Calculations on K3TaS4 in Pnma with r2SCAN+rVV10 yield a mean atomic volume of 29 A^3/atom. As measured, it has a volume of 29.71 Å³/atom (293 K, diffraction).
Calculations on Ag16Sn7WTe8S16(0 1 0) in #42 with r2SCAN+rVV10 yield a surface energy per unit area of 0.4 J m-2.
With r2SCAN, we obtain for TiTc(2 1 0) in #221 a surface energy per unit area of 2.8 J m-2.
With r2SCAN, we obtain for RuIrO4 in #65 a mean atomic volume of 11 A^3/atom.
Calculations on Ni3Rh2 in #71 with r2SCAN yield a square root of the Fermi-surface average of v_F² of 4.22 10⁵ m/s, an intraband plasma frequency for a-axis polarisation of 6.97 eV, a plasma energy along the b direction of 5.99 eV and a plasma energy along the c direction of 4.97 eV.
With r2SCAN, we obtain for Sr4FeO6 in #15 a bulk modulus B of 97 GPa.
Calculations on AgCd2InSe4 in #121 with HSE06 yield a theoretical Eg of 1.2 eV.
Calculations on ZnGeTeO6 in #149 with the study of doping limits (r2SCAN, against HSE06's band edges) yield an n-type pinning energy below the CBM of 0.31 eV and a p-type doping limit relative to the valence band maximum of 1.99 eV.
With the study of adsorption in HSE06 (starting from r2SCAN+rVV10's structures), we obtain for α-SnS(1 0 0) an E_ads(H) from HSE06 of 1.42 eV.
With r2SCAN, we obtain for In2Cr3O8 in #12 (remark: the magnetic order is undecided) a highest magnetic moment on any atom of 2.34 μB, a μ_0M_s of 0.00 T and a magnetic energy difference ΔE = E_other − EFM (lowest-energy other order) of -11 meV per magnetic atom.
With r2SCAN, we obtain for Ge3As2P in #12 a net magnetization of 0.0 Bohr magnetons per atom.
Calculations on Ni4Al(2 3 1) in #87 with r2SCAN yield a WF of 4.7 eV.
With DD-RSH-CAM, as a correction to r2SCAN, we obtain for Mg5ZnO6(1 0 -1) in #12 an IP (DD-RSH-CAM) of 7.10 eV and an EA (DD-RSH-CAM) of -0.34 eV.
With r2SCAN, we obtain for AgZnInSe3 in Cm a modulus of rigidity of 18 GPa and a Young's modulus (Y) of 48 GPa.
Calculations on In3VO7(1 1 0) in #63 with r2SCAN+U yield an adsorption energy E_ads of CO on a surface metal or metalloid cation of -0.43 eV.
With r2SCAN, we obtain for MnPd3Ge2 in #62 a modulus of rigidity of 50 GPa and a Young's modulus (Y) of 134 GPa.
With r2SCAN, we obtain for CeRu2B in #62 a density of 9.62 g/cm³, an energy relative to the most stable decomposition products of 78 meV per atom, a cohesive energy per atom of 6.14 eV/atom and a density of states at the Fermi level of 0.68 per eV per atom.
With r2SCAN, we obtain for Cu3AsSe3S in #8 a mean atomic volume of 21 A^3/atom.
With r2SCAN, we obtain for the (113) surface of Li3MgAg6 in P21/m a WF of 3.8 eV.
With r2SCAN, we obtain for La2Rh2Zn15(0001) in #166 a surface energy per unit area of 1.1 J m-2.
Calculations on La2GeS(1 0 0) in #141 with r2SCAN yield a non-dissociative H2O adsorption energy with the r2SCAN functional of -0.81 eV.
With r2SCAN+rVV10, we obtain for SrGdCuSe3 in Pnma a highest magnetic moment on any atom of 6.98 μB, a μ_0M_s of 0.00 T and a magnetic energy difference ΔE = E_other − EFM (lowest-energy other order) of -1 meV per magnetic atom.
With an optimally tuned hybrid (PBE-based, with a spin-orbit correction), we obtain for Aurivillius-phase SrBi2Nb2O9 in #36 a theoretical difference between the minimum direct gap and the fundamental gap with the optimally tuned hybrid functional of 0.00 eV.
With r2SCAN, we obtain for Ta3MoN2 in P4mm a net magnetization of 0.0 Bohr magnetons per atom.
Calculations on Mn3Ni7Ge2 in #139 with r2SCAN yield a bulk modulus B of 174 GPa.
Calculations on ZnV2O6 in Pbcn with r2SCAN+rVV10 yield a bulk modulus B of 170 GPa. In the lab, ZnV2O6 (monoclinic ambient phase, C2/m) shows a bulk modulus of 129 GPa (300 K, high-pressure synchrotron powder XRD).
Calculations on C15 HfNi2(2 1 1) (without spin polarization) with r2SCAN yield a WF of 4.2 eV.
Calculations on MnFeB3(1 3 1) in #63 with RPBE (remark: on (131), next to B, Fe and Mn, at a higher saddle than the lowest, with the bond at 1.32 Å) yield a transition-state energy ETS for dissociative adsorption of N2 with the RPBE functional of 2.61 eV.
With r2SCAN, we obtain for Sr4MnTi3O12 in #229 a modulus of rigidity of 125 GPa and a Young's modulus (Y) of 307 GPa.
Calculations on MgSbF5(0 1 0) in #14 with r2SCAN+rVV10 yield a surface energy per unit area of 0.4 J m-2.
With HSE06 with spin-orbit coupling where it matters, at 300 K, we obtain for calcite-type GaBO3 in #167 an n-type DOS effective mass md* at the HSE06 level of 0.67 m₀.
Calculations on PbTi9O20 in #12 with r2SCAN yield a density of 4.91 g/cm³, an energy relative to the most stable decomposition products of 33 meV per atom and a cohesive energy per atom of 6.45 eV/atom.